[SevenNet-l3i5 (machine-learned potential)] AsCaGaO (space group P6₃mc): formation energy = -1.56 eV/atom
[WC] PtZn7 (space group Fm-3m), +1% biaxial strain in the (110) plane (remark: doubtful: the k-mesh, or the interpolation on it, may be too coarse): volume = 13.7 Å³/atom
[DFT-PBEsol] half-Heusler CuMgSb, biaxial ε∥ = +3%, (001) plane: density of states within about 0.2 eV of the Fermi level = 0.152 states/eV per atom, mean Fermi velocity = 6.420 10⁵ m/s, energy relative to the unstrained cell = 12.32 meV/atom, mean in-plane stress, positive in tension = 3.211 GPa
[DFT-r2SCAN] CaGe₂MgP₄ (space group I4̄): hole mass (harmonic mean over directions) = 0.403 m_e
[DFT-HSE06] AsBa₄N₂PZn₂ (space group Pm): volume = 25.6 Å³/atom
[r2SCAN+D3(BJ)] C₁₀H₈N₃O₆V (space group C2): calculated band gap = 3.22 eV
[DFT-PBEsol] Ge₂Si₁₃Sn (space group P4̄2m): calculated smallest direct gap = 0.200 eV
[HSE12] Ga₆S₃Se₂Te (space group P3m1), +1.5% uniaxial deformation along [11̄00]: calculated band gap = 1.04 eV
[DFT-PBEsol] CrCs₂F₆Rb (space group Fm3̄m): bulk modulus = 38 GPa
[DFT-r2SCAN] InRbTe (space group Cmcm): volume = 39.7 Å³/atom
[EAM (force field)] hexagonal Mg₂Ni, +1.5% [112̄0]/[11̄00] shear strain: energy relative to the unstrained cell = 0.235 meV/atom, shear stress = 0.262 GPa
[DFT-HSE06] As₂TiV (space group Pmc2₁): calculated band gap = 0.00 eV
[DFT-r2SCAN] MgErCu2 (space group Fm-3m) (remark: not the ground state): formation energy = -0.20 eV/atom
[DFT-r2SCAN] SeZn (space group P6₃mc): mean electron effective mass = 0.13 m_e; vs lab value: SeZn (zincblende, F-43m): electron mass 0.14 m_e
[SevenNet-0 (machine-learned potential)] Li₂Rb₂SeTe (space group P4mm): elastic constant C44 = 9.45 GPa, Poisson's ratio (Hill average) = 0.259, longitudinal speed of sound in a polycrystal = 2.819 km/s, transverse speed of sound in a polycrystal = 1.608 km/s, elastic Debye temperature = 171.3 K
[DFT-PBEsol] Al₃InN₄ (space group Pm), biaxial ε∥ = +2%, (001) plane: static dielectric constant = 9.9
[DFT-r2SCAN] CrCs₂F₆K (space group Fm3̄m): volume = 18.2 Å³/atom; vs lab value: volume 18.25 Å³/atom (diffraction)
[PET-MAD-S 1.6 (machine-learned potential)] In₃La₃RhSn₂ (space group P6̄2m): lowest optical phonon at the zone centre (negative if imaginary) = 56.02 cm⁻¹
[DFT-HSE06] OY₂ (space group P3̄m1) (remark: doubtful: it includes the strain energy of another functional's geometry): formation energy = -1.90 eV/atom
[PET-OMAD-S+D3(BJ) (machine-learned potential)] Ba4PTe2Br (space group I4/mmm): shear modulus (Hill average) = 17.96 GPa, Young's modulus (Hill average) = 45.59 GPa, elastic constant C11 = 90.97 GPa, elastic constant C12 = 6.09 GPa, elastic constant C13 = 8.58 GPa, elastic constant C33 = 69.91 GPa
[DFT-HSE06] CZr₆ (space group P3̄1m): density of states within about 0.2 eV of the Fermi level = 0.501 states/eV per atom, shear modulus (Hill average) = 64.70 GPa, Young's modulus (Hill average) = 161.6 GPa, elastic constant C11 = 195.5 GPa, elastic constant C12 = 62.80 GPa, elastic constant C13 = 61.28 GPa
[rSCAN] scheelite-type O₄VY (space group I4₁/a), -4.5% uniaxial deformation along [001]: volume = 11.5 Å³/atom; vs lab value: unstrained O4VY (I41/amd): volume 13.28 Å³/atom (diffraction)
[DFT-PBEsol] FeNi₂O₆Rh (space group R3), R3 ordering, 75% unlike pairs (remark: doubtful: two programs disagree under PBEsol): net magnetic moment = 0.19 μB/atom
[PBEsol+SOC] AuCoMn₂Sb₂ (space group P4̄m2): net magnetic moment = 1.34 μB/atom
[DFT (LDA)] PbRu₂S₆ (space group P3̄1m) (remark: doubtful: it includes the strain energy of another functional's geometry): formation energy = -0.45 eV/atom
[DFT-PBEsol] CGaOY (space group P6₃mc): hole mass (harmonic mean over directions) = 0.481 m_e, median energy of the optical transitions = 5.224 eV
[r2SCAN+rVV10] TiMo2Ni (space group R-3m): volume = 14.6 Å³/atom
[WC] MgPt₂ (space group Fd3̄m): density of states within about 0.2 eV of the Fermi level = 0.688 states/eV per atom
[DFT-PBEsol] BaCuSn2 (space group Cmcm): volume = 26.3 Å³/atom
[DFT-r2SCAN] HfIn₄Rh₆Ti (space group Amm2), biaxial ε∥ = -2%, (001) plane: density of states within about 0.4 eV of the Fermi level = 0.488 states/eV per atom, energy relative to the unstrained cell = 11.01 meV/atom, mean in-plane stress, positive in tension = -5.429 GPa
[WC] ThCr2Si2-type BaRh2As2 (space group I4/mmm), -1% uniaxial strain along [001]: volume = 20.9 Å³/atom
[SOGGA] As₄Ni₃PdZr₃ (space group Pm): density of states within about 0.4 eV of the Fermi level = 0.389 states/eV per atom